| formula | space group | case | measured | method | remark | result |
|---|---|---|---|---|---|---|
| triclinic AgTeO | P1, no. 1 | ε_biax = -3% in the (001) plane | - | HSE06 | - | theoretical E_g 0.82 eV |
| WHfSe3Te | P3m1 | on the lattice of WTiSe3Te | - | HSE06 | - | density of states N(E) averaged over approximately E_F ± 0.4 eV 0.305 states/eV per atom |
| BaAlIn3 | I4mm | - | - | r2SCAN+rVV10 | - | mean atomic volume 27.8 Å3/atom |
| monoclinic AuAgNb10 | C2/m, no. 12 | - | - | PBEsol | - | ⟨d_NN⟩ (Nb site, 14-fold coordination) 3.017 angstrom |
| rhombohedral arsenious oxide | R3m, no. 160 | - | As2O3 (P21/c): volume = 15.41 Å³/atom (diffraction) | r2SCAN+D3(BJ) | - | mean atomic volume 17.9 Å3/atom |
| Heusler InAu2Zr | Fm-3m, no. 225 | - | - | AM05 | without LO-TO splitting | top zone-centre optical mode 136 1/cm |
| orthorhombic BiPtTe | Pmn2_1, no. 31 | - | - | MS2 | - | density of states N(E) averaged over approximately E_F ± 0.2 eV 0.522 states/eV per atom |
| orthorhombic NiScC2 | Amm2, no. 38 | in the unit cell of LaNiC2 | - | PBEsol | - | density of states N(E) averaged over approximately E_F ± 0.2 eV 0.408 states/eV per atom; average v_F 3.070 10⁵ m/s |